First-principles data

tetragonal HfO2 by PBE => a 3.589 Å, cell length c 5.228 Å, calculated density 10.38 g/cm³, avg. NN distance rNN 2.064 Å, minimum interatomic distance 2.064 Å [observed: HfO2 (tetragonal, P42/nmc): density = 10 g/cm³ (high-temperature form)]
BaSrNF (space group R3m, #160) by PBEsol => a 3.822 Å, cell length c 19.38 Å, calculated density 5.242 g/cm³, avg. NN distance rNN 2.637 Å, minimum interatomic distance 2.624 Å
Ge5S2Te3 (space group Cm, #8), aluminum replacing germanium (site 5 of 5), 6.67% Al substitution by PBEsol => a 7.208 Å, cell length b 4.013 Å, cell length c 16.28 Å, doped-site bond distance d_avg, averaged over the 6 nearest neighbours 2.873 Å, relative change in volume per atom -0.429 %
LaAlO3 (space group I4/mcm, #140), mercury replacing aluminum, on 1 of 8 sublattice sites by PBEsol => a 5.417 Å, cell length c 7.762 Å, doped-site bond distance d_avg, averaged over the 6 nearest neighbours 2.162 Å, relative change in volume per atom 5.240 %
SrHfZn4Sb4 (space group P2/m, #10), indium replacing zinc (7-fold site), 25% In substitution by PBEsol => a 6.867 Å, cell length b 5.037 Å, cell length c 7.001 Å, doped-site bond distance d_avg, averaged over the 7 nearest neighbours 3.021 Å, relative change in volume per atom 4.873 %
3C-SiC, antimony replacing silicon, on 1 of 16 sublattice sites by PBEsol => a 4.397 Å, doped-site bond distance d_avg, averaged over the 4 nearest neighbours 2.083 Å, relative change in volume per atom 2.639 %
Ca3SiO (space group Imma, #74), nitrogen replacing oxygen, 25% N substitution by PBEsol => a 6.623 Å, cell length b 9.312 Å, cell length c 6.623 Å, doped-site bond distance d_avg, averaged over the 6 nearest neighbours 2.315 Å, relative change in volume per atom 1.197 %
HfTa2Nb4N7 (space group C2/m), Bi substituting for Ta, 1 in 6 by PBE => a 10.40 Å, cell length b 3.137 Å, cell length c 9.698 Å, doped-site bond distance d_avg, averaged over the 6 nearest neighbours 2.374 Å, relative change in volume per atom 2.816 %
Cd3SSeTe (space group P3m1, #156), gallium replacing cadmium (site 6 of 6), on 1 of 18 sublattice sites by PBEsol => a 4.341 Å, cell length c 21.23 Å, doped-site bond distance d_avg, averaged over the 4 nearest neighbours 2.497 Å, relative change in volume per atom -0.274 %
Ta2N (space group P-3m1, #164) by PBEsol => a 3.071 Å, cell length c 4.841 Å [observed: a = 3.048, c = 4.918 Å (Mo2C type, pseudohexagonal)]
rock-salt NaCl (space group Fm-3m, #225) by PBEsol => a 5.611 Å, calculated density 2.198 g/cm³, avg. NN distance rNN 2.805 Å, minimum interatomic distance 2.805 Å [observed: a = 5.6 Å (single crystal), density = 2.2 g/cm³ (rock salt, 290 K)]
Sb2AsS2 (space group C2/m) by PBEsol => a 10.63 Å, cell length b 3.957 Å, cell length c 12.14 Å, calculated density 5.468 g/cm³, avg. NN distance rNN 2.486 Å, cell angle beta (conventional cell) 114.4 ° [observed: density = 5.21 g/cm³ (paakkonenite)]
MoSi3C4 (space group Cm, #8), phosphorus replacing silicon (site 5 of 6), on 1 of 12 sublattice sites by PBE => a 20.84 Å, cell length b 3.143 Å, cell length c 5.509 Å, doped-site bond distance d_avg, averaged over the 4 nearest neighbours 1.868 Å, relative change in volume per atom -0.445 %
HfTaNbC3 (space group I4mm, #107) by r2SCAN => a 3.199 Å, cell length c 13.56 Å
WMo3Se6Te2 (space group P3m1, #156), iodine replacing tellurium (site 1 of 2), on 1 of 6 sublattice sites by PBE+D3(BJ) => a 3.329 Å, cell length c 26.03 Å, doped-site bond distance d_avg, averaged over the 3 nearest neighbours 2.753 Å, relative change in volume per atom -0.054 %
YScAlN3 (space group P1, #1), zirconium replacing scandium (site 2 of 2), on 1 of 4 sublattice sites by r2SCAN => a 3.178 Å, cell length b 5.533 Å, cell length c 8.425 Å, doped-site bond distance d_avg, averaged over the 6 nearest neighbours 2.259 Å, relative change in volume per atom 0.299 %
CrVO3 (space group R3c), Mn substituting for V, 1 in 8 by r2SCAN => a 4.969 Å, cell length c 13.77 Å, doped-site bond distance d_avg, averaged over the 6 nearest neighbours 2.077 Å, relative change in volume per atom 0.154 %
hexagonal CsMgCl3 (space group P63/mmc) by PBE => a 7.447 Å, cell length c 6.259 Å [observed: a = 7.26, c = 6.18 Å (single crystal, single-crystal X-ray diffraction)]
TiCd (space group P4/nmm, #129), lead replacing cadmium, 25% Pb substitution by PBEsol => a 2.933 Å, cell length c 8.932 Å, doped-site bond distance d_avg, averaged over the 12 nearest neighbours 3.099 Å, relative change in volume per atom 5.667 %
HfTa2ZrSi4 (space group Pmm2, #25) by r2SCAN => a 3.041 Å, cell length b 8.507 Å, cell length c 5.220 Å
B1 InN by PBEsol => a 4.648 Å, calculated density 8.523 g/cm³, avg. NN distance rNN 2.324 Å, minimum interatomic distance 2.324 Å [observed: InN (P63mc): density = 6.89 g/cm³ (298 K, Archimedean displacement)]
Zr4Ti4N5 (space group P-4m2, #115) by r2SCAN => a 4.417 Å, cell length c 9.042 Å
TaMoS2Te2 (space group P3m1), As substituting for S (next to 3 Mo), 1 in 8 by PBE+D3(BJ) (remark: doubtful: the cell may not be fully relaxed) => a 3.410 Å, cell length c 12.71 Å, relative change in volume per atom 0.580 %
In3GaO6 (space group R3, #146), lead replacing gallium, on 1 of 4 sublattice sites by PBE => a 5.518 Å, cell length c 14.61 Å, doped-site bond distance d_avg, averaged over the 6 nearest neighbours 2.281 Å, relative change in volume per atom 3.535 %